Calculations on tetragonal TaPtAl (No. 107) with HSE06 hybrid DFT yield an enthalpy of formation of -0.81 eV per atom.

With DFT-LDA, we obtain for trigonal Mg<sub>2</sub>Zn<sub>4</sub>Se<sub>3</sub>Te<sub>3</sub> (No. 156) (remark: doubtful: it includes the strain energy of another functional's geometry) an enthalpy of formation of -0.64 eV per atom.

With r2SCAN+D3(BJ), we obtain for tetragonal Sn<sub>2</sub>Zn<sub>3</sub>Te<sub>5</sub> (No. 119) an enthalpy of formation of -0.23 eV per atom.

Calculations on rhombohedral RbK2ScCl6 (R-3) with PET-OMat-S (machine-learned potential) yield an enthalpy of formation of -2.23 eV per atom.

Calculations on tetragonal Nb<sub>2</sub>Ru (No. 139) with r2SCAN meta-GGA yield an enthalpy of formation of -0.23 eV per atom.

Calculations on L12 YPd<sub>3</sub> with DFT-LDA yield an enthalpy of formation of -0.89 eV per atom. Experiment gives it a formation enthalpy of -316 kJ/mol (direct synthesis calorimetry).

With MS2, we obtain for hexagonal ZrNb<sub>2</sub>AlC<sub>2</sub> (No. 194) (remark: doubtful: it includes the strain energy of another functional's geometry) an enthalpy of formation of -0.70 eV per atom.

With r2SCAN+D3(BJ), we obtain for tetragonal ordered Ga<sub>0.2</sub>Al<sub>0.8</sub>N (No. 82) (remark: doubtful: it includes the strain energy of another functional's geometry) an enthalpy of formation of -1.46 eV per atom.

Calculations on InWN3 (P21/m) with r2SCAN meta-GGA yield an enthalpy of formation of -0.20 eV per atom.

Calculations on tetragonal ScZrRh<sub>2</sub> (No. 123) with r2SCAN+rVV10 yield an enthalpy of formation of -0.94 eV per atom.

With HSE06 hybrid DFT, we obtain for rhombohedral VSiC<sub>2</sub> (No. 160) (remark: doubtful: it includes the strain energy of another functional's geometry) an enthalpy of formation of 0.03 eV per atom.

Calculations on orthorhombic AgInGa<sub>2</sub> (No. 25) with r2SCAN meta-GGA yield an enthalpy of formation of 0.10 eV per atom.

Calculations on Ga3AsN2 (Cmc21) with r2SCAN meta-GGA yield an enthalpy of formation of -0.40 eV per atom.

With DFT (PBEsol), we obtain for tetragonal Ag<sub>4</sub>SnIn (No. 123) an enthalpy of formation of -0.03 eV per atom.

Calculations on Ca2HgNAs (P4/mmm) with HSE06 hybrid DFT yield an enthalpy of formation of -0.62 eV per atom.

With DFT-LDA, we obtain for monoclinic ordered Sn<sub>0.5</sub>Ge<sub>0.5</sub> (No. 12) an enthalpy of formation of 0.10 eV per atom.